First-principles data

DFT-PBEsol run on Cd3ZnS4 (space group Pm), +1% biaxial strain in the (001) plane, other dimensions held finished: mean nearest-neighbour distance = 2.449 Å, minimum distance from Cd to its nearest neighbors = 2.508 Å, d_max from Cd to its first coordination shell = 2.564 Å
DFT-PBEsol run on InGa₂AlS₆ (indium gallium aluminum sulfide) (space group R3) finished: directional harmonic mean hole mass ⟨1/mh*⟩⁻¹ = 0.599 mₑ
DFT-PBE run on CsKPtCl₃Br₃ (space group R3m) finished: lowest optical phonon frequency at Γ (imaginary shown as negative) = 11.77 cm-1, orientationally averaged electronic relative permittivity εr,∞ = 3.292
DFT-PBE run on wurtzite MgTe, P = 1.5 GPa finished: static dielectric constant = 7.8 [experimental value: MgTe (β, wurtzite, P63mc) at ambient pressure: static permittivity 6.1]
DFT-PBE run on CuSO₄ (space group F4̄3m) finished: volume per atom = 20.5 Å^3/atom [experimental value: CuSO4 (Pnma): volume 11.30 Å³/atom (diffraction)]
GW (G₀W₀@PBE) run on H₂O (space group P4₂nm) finished: calculated bandgap energy = 9.01 eV [experimental value: H2O (ice, P63/mmc): optical gap 7.4 eV (ultraviolet absorption edge)]
DFT-PBE run on VSnS₄ (vanadium tin sulfide) (space group Cmmm), P = 3 GPa finished: magnetization M = 0.18 μ_B/atom
LAK run on TiWN (titanium tungsten nitride) (space group Cm), ε_biax = -2.25% in the (001) plane finished: D(E) averaged from about 0.2 eV below to about 0.2 eV above EF = 0.312 states/eV per atom
DFT-PBEsol run on α-HScO₂ (space group Pnma) finished: directional harmonic mean hole mass ⟨1/mh*⟩⁻¹ = 2.074 mₑ
DFT-r2SCAN run on Co₃Sn₂Te₂ (cobalt tin telluride) (space group R3̄m) finished: D(E) averaged from about 0.2 eV below to about 0.2 eV above EF = 0.680 states/eV per atom
DFT-r2SCAN run on antiferrodistortive EuTiO₃ finished: calculated bandgap energy = 0.00 eV
PET-OMAD-S (machine-learned potential) run on Ga₄Al₄P₇As (space group P3m1), under uniaxial strain of +0.5% in the [0001] direction finished: volume per atom = 20.7 Å^3/atom